Compound	Symmetry	System	Theory	Remark	Result	experiment
Cd<sub>2</sub>Bi	#194	-	DFT-r2SCAN	doubtful: it includes the strain energy of another functional's geometry	E − E(P6/mmm) -23.54 meV atom⁻¹	-
RuCoNi<sub>2</sub>Si<sub>8</sub>	#8	+3% axial strain along [100] at fixed cross-section	DFT-PBEsol	-	average nearest-neighbor distance ⟨d<sub>NN</sub>⟩ 2.338 angstrom; minimum first-shell distance around Co 2.309 angstrom; maximum distance from Co to its first-shell neighbors 2.351 angstrom	-
Cu<sub>2</sub>NiIn	#216	-	WC	-	formation enthalpy -0.03 eV/atom	-
orthorhombic calcium titanium oxide	#62	-1% equibiaxial strain in (001)	DFT-PBEsol	-	volume per atom 10.9 Å³/atom	unstrained CaTiO3 (Pnma): volume = 11.17 Å³/atom (diffraction)
Ti<sub>2</sub>CrN<sub>3</sub>	#71	+0.8% equibiaxial strain in (001)	SevenNet-0 (machine-learned potential)	-	E(ε) − E(0) 1.246 meV atom⁻¹; avg. in-plane stress (+ = tension) 2.699 GPa	-
zirconium monocarbide	#216	lattice fixed to that of SnC	r²SCAN0	-	calculated E<sub>gap</sub> 1.64 eV	-
Zr2NTe	Pmm2	-1.5% biaxial strain in the (100) plane	DFT-r2SCAN	-	density of states N(E) averaged over approximately E<sub>F</sub> ± 0.2 eV 0.528 states/eV per atom	-
ordered Sc<sub>0.6</sub>Al<sub>0.4</sub>N	#166	-3% equibiaxial strain in (0001)	DFT-PBE	-	volume per atom 9.8 Å³/atom	-